We ran r2SCAN on trigonal GaRu3Ti2 (P-3m1) and found that its imaginary part of the interband dielectric function at 3 eV is 30 and its imaginary part of the interband dielectric function at 5 eV is 13.
We ran r2SCAN + spin-orbit coupling on cubic Fr2I6LuNa (Fm-3m) and found that its VB spin splitting is 0.00 meV, its VB spin-splitting coefficient α is 0.00 eV Å, its conduction-band spin splitting is 0.00 meV and its conduction-band spin-splitting constant α is 0.00 eV Å.
When orthorhombic Ga3PdSr2 (Pmm2) is calculated with r2SCAN, the width of the energy range where the principal components of Re ε differ in sign is 0.45 eV and the ⟨ε_2^inter⟩ (800–2500 nm) is 30.
We ran r2SCAN+rVV10 on trigonal F6H8N2Ti (P-3m1) and found that its distance to the convex hull is 0.0 meV per atom, its energy of cohesion is 4.09 eV atom⁻¹ and its ρ_calc is 2.39 g/cm^3.
We ran HSE06 on monoclinic S3Sb2 (P2_1/c) and found that its computed lowest direct bandgap is 2.28 eV, its computed band gap with SOC is 2.19 eV and its computed minimum direct band gap with spin-orbit coupling is 2.24 eV. In experiments on S3Sb2 (Pnma), the smallest direct gap is 1.72 eV (single crystal, direct, optical absorption). In experiments on S3Sb2 (orthorhombic stibnite, Pnma), the band gap is 1.7 eV (single crystal, optical absorption).
We ran r2SCAN on HfNi5 (F-43m) and found that its DOS at the Fermi level (SOC included) is 0.74 per eV per atom and its cohesive energy including spin-orbit coupling is 5.12 eV atom⁻¹.
We ran r2SCAN on the 99Ru Mössbauer spectrum of Ti5TaRu4 (P4/mmm) and found that its mean isomer shift δ with respect to metallic ruthenium is 0.04 mm/s.
When monoclinic GdO6SbSr2 (P2_1/c) is calculated with r2SCAN, the 5d-projected electron count per Gd site in the occupied bands is 1.3, the DOS-weighted average of E − E_VBM over occupied Gd 5d states is -2.27 eV, the 4f-projected electron count per Gd site in the occupied bands is 7.1, the DOS-weighted average of E − E_VBM over occupied Gd 4f states is -1.74 eV, the 5s-projected electron count per Sb site in the occupied bands is 0.7 and the DOS-weighted average of E − E_VBM over occupied Sb 5s states is -7.12 eV.
We ran r2SCAN on monoclinic AgAu2Cu2Ga2 (C2/m) and found that its density of electronic states at ε_F is 0.25 per eV per atom.
When PuTe (Fm-3m) is calculated with r2SCAN+rVV10, the avg. Bader vol. (Pu) is 23.9 Å³ and the avg. Bader vol. (Te) is 38.4 Å³.
We ran r2SCAN on tetragonal Hf2Pd2Sc (P4/mbm) and found that its unscreened free-carrier plasma energy ħω_p is 2.78 eV, its minimum unscreened ħω_p over polarizations is 2.40 eV, its lowest plasmon excitation energy is 13.99 eV, its plasmonic figure of merit −ε′/ε″ at 633 nm is 0.32, its solar energy absorption of an opaque layer is 40 % and its T_vis of a 10 nm film is 28 %.
We ran r2SCAN+rVV10 on Sb2Te2S (R-3m) and found that its slope of E_g versus pressure is -136 meV/GPa, its computed derivative of the band gap with respect to ln V is 3.89 eV, its computed a_V (lowest direct gap) is 3.89 eV and its hydrostatic bulk modulus is 28.7 GPa.
We ran r2SCAN on TbCd3 (Cmcm) and found that its imaginary part of the interband dielectric function at 3 eV is 12 and its imaginary part of the interband dielectric function at 5 eV is 6.1.
We ran r2SCAN on monoclinic MoVW (Cm) and found that its density of electronic states at ε_F is 0.49 per eV per atom.
We ran r2SCAN on monoclinic CaNb2O6 (C2/m) and found that its second-order elastic constant C11 is 161 GPa, its second-order elastic constant C12 is 81.8 GPa, its second-order elastic constant C13 is 73.2 GPa, its second-order elastic constant C22 is 253 GPa, its second-order elastic constant C23 is 52.9 GPa and its second-order elastic constant C33 is 130 GPa.
We ran r2SCAN+rVV10 on Sr(OH)I·4H2O (P-1) and found that its conduction-band effective mass is 0.42 m_0.